BaAuIn$_2$Sn [Imm2, #44] | r²SCAN | width of the hyperbolic region: 0.00 eV | mean imaginary part of the interband dielectric function from 800 to 2500 nm: 34
Fe$_3$Ga$_4$ [C2/m, #12] | r²SCAN | average volume per atom: 13.7 Å³/atom; vs experiment: volume 13.88 Å³/atom (diffraction)
MgMn$_3$Br$_8$ [R$\bar{3}$m, #166] | HSE | calculated minimum vertical gap between the valence and conduction bands: 4.29 eV
AgC$_3$O$_4$N [Pbca, #61] | r²SCAN | elastic shear modulus: 13.0 GPa | Young's modulus (Y): 34.9 GPa | negative ratio of transverse to axial strain: 0.34 | calculated density: 3.63 g/cm^3 | bulk modulus B: 29.8 GPa | elastic anisotropy (universal index): 2.8